Calculated properties

We ran HSE06 on GaAlS2Se [Cm] (-1.2% uniaxial strain along [010]) and found that its computed smallest direct gap is 3.148 eV. When Ba10CaLa [No. 139] (ε_biax = +1% in the (100) plane) is calculated with PBEsol (remark: without LO-TO splitting), the top optical phonon is 114 cm⁻¹. When vacancy-ordered double perovskite Cs2ZrBr6 [Fm-3m] is calculated with r2SCANh, the computed band gap is 3.86 eV. Experiment gives Cs2ZrBr6 (Fm-3m) an optical gap of 3.76 eV (nanostructure, UV-visible absorption onset). When SrAg2Zn [No. 166] is calculated with HSE06, the volume is 25.1 Å³ per atom.